B11 AgTi(101) slab (P4/nmm, No. 129), t_film = 5.4 Å / MACE-MPA-0 (machine-learned potential) / surface energy σ 1.39 J/m²
tetragonal In4Rh5Zr(110) slab (P4/mmm, No. 123), t_film = 6.9 Å / HSE (remark: doubtful: it includes the strain energy of another functional's geometry) / surface energy σ 1.31 J/m²
rhombohedral Cu3Si2 (R-3m, No. 166) / N12 (remark: doubtful: it includes the strain energy of another functional's geometry) / ΔEf -0.07 eV/atom
tetragonal MoTi2Ge2(101) slab (P4/mbm, No. 127), t_film = 12.3 Å / HSE12 (remark: doubtful: it includes the strain energy of another functional's geometry) / surface energy σ 2.36 J/m²
HfTiMoSi6 (P2), Sc substituting for Ti, 1 in 4 / r²SCAN / substitutional energy 0.71 eV
monoclinic Ca4BaTe5 (C2/m, No. 12), neutral vacancy on the Ca sublattice (VCa) (site 2 of 2), cell size N_atoms = 30 / HSE / calculated maximum gap around the Fermi energy 2.050 eV / net spin magnetic moment per cell 2 Bohr magnetons / largest local spin magnetic moment μ_spin 0.185 Bohr magnetons
huanzalaite (magnesium tungsten oxide), Rh on the W site (RhW), substitution level 1/8 / AK13 (remark: doubtful) / calculated maximum gap around the Fermi energy 1.833 eV; vs measured: undoped MgWO4 (wolframite, monoclinic, P2/c): band gap = 4.06 eV
Mg3Y3CuGe2 (P-62m), neutral H interstitial, 27-atom cell / GGA-PBEsol / density of electronic states g(E) within roughly 0.4 eV on either side of the Fermi level 0.411 states/eV per atom
Ba4B2N4O (Cmce), Rb substituting for Ba (10-fold site), 1 in 16 / r²SCAN / lattice constant a 15.90 Å / unit-cell parameter b 7.279 Å / unit-cell edge length c 7.308 Å / average distance from the impurity site to the 10 nearest atoms 3.057 Å / volume change per atom 0.119 %
Nb4GaC3 (P63/mmc) / GGA-PBEsol / elastic constant C33 360.6 GPa / elastic constant C44 171.5 GPa / isotropic Poisson ratio (VRH) 0.233
Hf2CoN2 (I4/mmm) / PET-OMat-S (machine-learned potential) / lowest q = 0 optical phonon frequency ν_opt (minus sign if imaginary) 121.9 cm-1
trigonal Zn3Mg3S4Te2 (P3m1, No. 156) / r²SCAN / lattice constant a 4.062 Å / unit-cell edge length c 20.30 Å
tetragonal AgLaMgSi2 (I-4m2, No. 119) / OFR2 (remark: doubtful: it includes the strain energy of another functional's geometry) / ΔEf -0.50 eV/atom
hexagonal CaSb (P-62m, No. 189), neutral vacancy on the Ca sublattice (VCa) (site 2 of 2), antimony-rich, 36 atoms/cell / DFT-LDA (remark: doubtful: it includes the strain energy of another functional's geometry) / ΔEf 1.90 eV
orthorhombic Ag2TeS (Cmc21, No. 36) / optB86b-vdW / density of electronic states g(E) within roughly 0.2 eV on either side of the Fermi level 0.147 states/eV per atom
monoclinic Ti5Li4O12 (C2/c, No. 15), Ga on the Ti site (GaTi) (site 1 of 3), substitution level 1/10 / r²SCAN / net spin magnetic moment per cell 1 Bohr magnetons / largest local spin magnetic moment μ_spin 0.762 Bohr magnetons